{"compound": "Sr2Ga2O5", "space_group": "Pbca, No. 61", "method": "DFT-HSE06", "calculated Eg (direct) [eV]": 4.82}
{"compound": "Mn3Fe5", "space_group": "Cmmm", "method": "r2SCAN, with independent particles", "film extinction coefficient at 193 nm": 1.68, "film RI at 193 nm": 1.13}
{"compound": "Sc3ZnO", "space_group": "Pm-3m, No. 221", "method": "DFT-r2SCAN", "ΔEf [eV/atom]": -1.51}
{"compound": "Pd2As", "space_group": "Cmc2_1, No. 36", "method": "DFT-r2SCAN", "total magnetic moment per atom [Bohr magnetons per atom]": 0.00}
{"compound": "Ba2IrO5", "space_group": "Pnma, No. 62", "method": "Boltzmann equation in r2SCAN", "remark": "without scattering by spins", "maximum-to-minimum directional phonon thermal conductivity ratio at room temperature from the r²SCAN functional": 2.25, "κ_lat along the lowest-conductivity axis (T = 300 K, r²SCAN) [W m⁻¹ K⁻¹]": 1.06, "average lattice thermal conductivity at room temperature from the Boltzmann transport equation with r2SCAN [W m⁻¹ K⁻¹]": 1.59}
{"compound": "MnZrO3", "space_group": "R3c", "method": "r2SCAN with independent particles and HSE06's gap, at 589 nm", "Δn at 589 nm (for hν < direct Eg)": 0.053, "refractive index n at 589 nm (below the direct band gap)": 2.10}
{"compound": "Sm2Pd4Ga3", "space_group": "Cmce, No. 64", "method": "DFT-r2SCAN", "remark": "4f levels left out", "calculated bandgap energy [eV]": 0.00}
{"compound": "CuPt-ordered Ga0.5Al0.5As", "method": "r2SCAN+rVV10 with the gap of HSE06, with independent particles", "film extinction coefficient at 365 nm": 1.00, "film RI at 365 nm": 4.02}
{"compound": "Ag2MgGeSe4", "space_group": "I-4, No. 82", "method": "r2SCAN+rVV10", "calculated density [g/cm^3]": 5.13, "formation energy with respect to competing phases [meV/atom]": 29, "cohesive energy of the solid [eV/atom]": 3.40}
{"compound": "BaHgS2", "space_group": "Pmc2_1, No. 26", "method": "DEVSIM, from AMSET on HSE06's bands", "nFET on-current Ion [μA/μm]": 497}
{"compound": "Sc2ZrN3", "space_group": "I4/mmm", "method": "DFT-r2SCAN", "bulk modulus [GPa]": 232}
{"compound": "ZrGeTe4", "space_group": "Cmc2_1, No. 36", "system": "wavelength: 2000, thickness: 2000, diameter: 20, bias: 3, gap: HSE06, bands: semilocal", "method": "a photodiode's simulation (drift-diffusion, with HSE06's gap and AMSET on r2SCAN's bands)", "remark": "for evenly absorbed light, since the calculation absorbs none", "photodiode f_3dB [GHz]": 5.32, "J_sat [A/cm²]": 1163.1}
{"compound": "Mg2Al2Se4S", "space_group": "P3m1, No. 156", "method": "rev-vdW-DF2", "mean atomic volume [A^3/atom]": 22.8}
{"compound": "Sc4GeTe3", "space_group": "Pm-3m, No. 221", "method": "DFT-r2SCAN", "bulk modulus [GPa]": 72}
{"compound": "BaSn3O4", "space_group": "P-62c", "method": "r2SCAN+rVV10", "remark": "with spin-orbit coupling", "formation energy with respect to competing phases [meV/atom]": 51}
{"compound": "LiRa3Zr5Ta3O21", "space_group": "Cmc21", "method": "DFT-r2SCAN", "bulk modulus [GPa]": 143}
{"compound": "CaPdPb", "space_group": "P-62m", "method": "DFT-r2SCAN", "calculated density [g/cm^3]": 8.43, "formation energy with respect to competing phases [meV/atom]": 6, "cohesive energy of the solid [eV/atom]": 3.69, "N(EF) [per eV per atom]": 0.48}
{"compound": "MgZn2S3", "space_group": "Cmc2_1, No. 36", "system": "(010)-oriented surface", "method": "r2SCAN+rVV10", "surface energy σ [J/m²]": 0.66}
{"compound": "Gd3CuO6", "space_group": "P-1, No. 2", "method": "a learned potential, harmonic, on a structure that the potential relaxed and DFT didn't", "minimum optical mode frequency at Γ from a machine-learning force field (MLFF, imaginary modes negative) [1/cm]": 76, "highest zone-centre mode wavenumber from an ML force field neglecting LO/TO splitting [1/cm]": 616, "phonon ω_min over cell-doubling q (ML potential, < 0 if imaginary) [1/cm]": -33, "MLIP minimum phonon frequency ω_min (negative if imaginary, otherwise 0) [1/cm]": -33, "highest phonon frequency from a machine-learned interatomic potential [1/cm]": 636}
{"compound": "Sc2SiO5", "space_group": "P-1, No. 2", "system": "temperature: 300", "method": "DFT-r2SCAN", "largest principal value of the r2SCAN BTE lattice thermal conductivity tensor at room temperature [W m⁻¹ K⁻¹]": 7.76, "Tr(κL)/3 of the isotopically pure material at room temperature (BTE, r2SCAN functional) [W m⁻¹ K⁻¹]": 6.52, "four-phonon scattering rate of heat-carrying phonons normalized to their total rate at room temperature (Boltzmann equation, r2SCAN functional) [%]": 3.4, "phonon mean-free-path at a normalised accumulated thermal conductivity of 0.5 at room temperature (Peierls–Boltzmann equation, r²SCAN) [nm]": 54.5, "κph,a (300 K, r2SCAN BTE) [W m⁻¹ K⁻¹]": 5.83, "phonon thermal conductivity along b at room temperature from r²SCAN Boltzmann transport calculations [W m⁻¹ K⁻¹]": 6.50, "observed": "Sc2SiO5 (C2/c): thermal conductivity = 2.41 W/(m K) (polycrystal, 295 K, hot disk)"}
{"compound": "Ge2Te3", "space_group": "C2/m, No. 12", "method": "G₀W₀@r2SCAN (with r2SCAN's spin-orbit coupling added)", "calculated minimum direct band gap (G0W0+SOC) [eV]": 1.58, "calculated Eg,dir − Eg (G0W0+SOC) [eV]": 0.19}
{"compound": "SiPN3", "space_group": "P21", "method": "DFT-HSE06", "calculated bandgap energy [eV]": 5.80}
{"compound": "Nb2AuAl3", "space_group": "P4/mmm, No. 123", "system": "(001)-oriented surface", "method": "r2SCAN+rVV10", "surface energy σ [J/m²]": 1.39}
{"compound": "Ti2GaGe3", "space_group": "Amm2, No. 38", "system": "(102)-oriented surface", "method": "DFT-r2SCAN", "surface energy σ [J/m²]": 1.41}
{"compound": "Bi2SnTe4", "space_group": "R-3m, No. 166", "method": "perturbation theory (r2SCAN)", "ε∞ used in AMSET": 29.2}
{"compound": "Sc2NCl2", "space_group": "P-3m1, No. 164", "method": "DFT-r2SCAN", "energy of the first peak relative to the first inflection point [eV]": 2.1}
{"compound": "simple cubic BaBiO3", "method": "G₀W₀@r2SCAN", "G0W0 band narrowing at the Fermi level (r2SCAN starting point) [%]": -7, "occupied quasiparticle bandwidth from one-shot GW on r2SCAN [eV]": 14.38, "G0W0 quasiparticle weight at the Fermi level (r2SCAN starting point)": 0.669}
{"compound": "RbGdS4", "space_group": "P4/nbm", "method": "r2SCAN+rVV10", "modulus of elasticity in shear [GPa]": 27, "Young modulus [GPa]": 68}
{"compound": "CsSnS3", "space_group": "P-1, No. 2", "method": "BSE on r2SCAN", "X-ray linear dichroism (XLD) at the sulfur K edge [Mb]": 1.12, "BSE core-exciton binding energy of the first S K-edge peak [eV]": 1.4}
{"compound": "stillwellite-type NdSiBO5", "space_group": "P3_1, No. 144", "method": "DFT-HSE06", "remark": "4f levels left out", "calculated Eg (direct) [eV]": 7.29}
{"compound": "Li3SbO4", "space_group": "P2/c, No. 13", "method": "r2SCANh, of the electrons alone, at long wavelengths", "optical birefringence": 0.102, "index of refraction": 1.782}
{"compound": "LaZrPt", "space_group": "P4/nmm", "method": "r2SCAN+D4", "bulk modulus [GPa]": 93}